DFT results

When a Pb substitutional on Mg in CMgTi3 [Pm-3m] (sublattice concentration 1/7) is calculated with HSE06 hybrid DFT, the density of states within about 0.4 eV of the Fermi level is 0.424 states/eV per atom.

We ran HSE06 hybrid DFT on a (101)-oriented film of AuBaMg (~12 Å thick, indexed on the ordered crystal's axes, outermost Au replaced by Si) and found that its calculated band gap is 0.0 eV.

When a (001)-oriented film of MgSnZr (~8 Å thick, indexed on the ordered crystal's axes, outermost Sn replaced by Pb) is calculated with DFT-LDA, the work function is 4.4 eV.

We ran r2SCAN meta-GGA on a neutral Mg antisite on the Sn site (site 2 of 2) in MgSbSn [P1] (24-atom cell, chemical potentials of the pure elements) (remark: doubtful) and found that its formation energy is 0.3 eV.

We ran WC on a (100) film of ScNi2B2C (about 8 Å thick (on the ordered crystal's own axes)) and found that its calculated band gap is 0.0 eV.

We ran PBEsol+D3(BJ) on CaO3 [Aea2] and found that its electron effective mass is 1.39 m_e.

When a (010)-oriented Cd2IP3 surface [C2/c] (13.9 Å thick film) is calculated with HSEsol, the calculated smallest direct gap is 0.861 eV. Measurements on bulk Cd2IP3 (Cc) find a band gap of 1.83 eV.

When MgBeSi2As2P2 [C2] is calculated with r2SCAN-L, the hole mass (harmonic mean over directions) is 0.340 m_e and the energy of mixing from MgBeSi2As4 and MgBeSi2P4 in the I-4 structure is 6.811 meV/atom.